Calculated properties

At the HSE06@PBE level, AlPS2Te2 [C2, monoclinic] shows a calculated smallest direct gap of 1.206 eV.
Measurements on ScIr2 (Fd-3m) find a volume of 16.53 Å³/atom (diffraction). At the SevenNet-l3i5 (machine-learned potential) level, cubic Laves phase ScIr2 shows a volume of 17.0 Å³/atom.
According to LDA, ZnSnN2 [P-6m2] (on the lattice of ZnGeN2) has a density of states within about 0.2 eV of the Fermi level of 0.201 states/eV per atom.
According to LDA, In4Al2B2Sb3As5 [Pm, monoclinic] has an energy relative to the Amm2 order of 10.89 meV/atom.